{"compound": "LaSi", "space_group": "Cmcm", "method": "SevenNet-l3i5 (machine-learned potential)", "volume [Å³/atom]": 25.7, "expt.": "LaSi (Pnma): volume = 25.16 Å³/atom (diffraction)"}
{"compound": "NiCoAs2", "space_group": "No. 51", "method": "GGA-PBE", "volume [Å³/atom]": 14.1}
{"compound": "CsCl-type CdSr", "method": "LDA", "volume [Å³/atom]": 29.8, "expt.": "volume = 32.07 Å³/atom (diffraction)"}
{"compound": "ordered Al0.75In0.25As", "space_group": "No. 215", "method": "r²SCAN", "volume [Å³/atom]": 24.1}
{"compound": "TaNbC2", "space_group": "R-3m", "method": "PET-OMat-S (machine-learned potential)", "volume [Å³/atom]": 11.3}
{"compound": "HfZrN2", "space_group": "P4/mmm", "method": "MS2", "volume [Å³/atom]": 11.7}
{"compound": "AlCuAg", "space_group": "No. 107", "method": "GGA-PBE", "volume [Å³/atom]": 14.8}
{"compound": "Zn2GaAlIn2O8", "space_group": "No. 160", "method": "GGA-PBE", "volume [Å³/atom]": 11.8}
{"compound": "alpha-PbO2-type tin dioxide", "space_group": "No. 60", "method": "rigid-ion Morse (force field)", "volume [Å³/atom]": 11.8, "expt.": "SnO2 (P42/mnm): volume = 11.97 Å³/atom (diffraction)"}
{"compound": "titanium", "space_group": "No. 191", "method": "MEAM (force field)", "volume [Å³/atom]": 17.7, "expt.": "Ti (P63/mmc): volume = 17.66 Å³/atom (diffraction)"}
{"compound": "Ga10AlInP10As2", "space_group": "P1", "method": "GGA-PBEsol", "volume [Å³/atom]": 21.1}
{"compound": "Y2GaScN4", "space_group": "No. 6", "method": "r²SCAN", "volume [Å³/atom]": 15.3}
{"compound": "InAl2P2As", "space_group": "No. 8", "method": "GFN1-xTB (tight binding)", "volume [Å³/atom]": 22.9}
{"compound": "In2Ga3AlSb6", "space_group": "Cm", "method": "GGA-PBEsol", "volume [Å³/atom]": 30.6}
{"compound": "PtIrGeSi", "space_group": "No. 31", "method": "MACE-MPA-0 (machine-learned potential)", "volume [Å³/atom]": 15.6}
{"compound": "ScInN2", "space_group": "R3m", "method": "GGA-PBEsol", "volume [Å³/atom]": 14.8}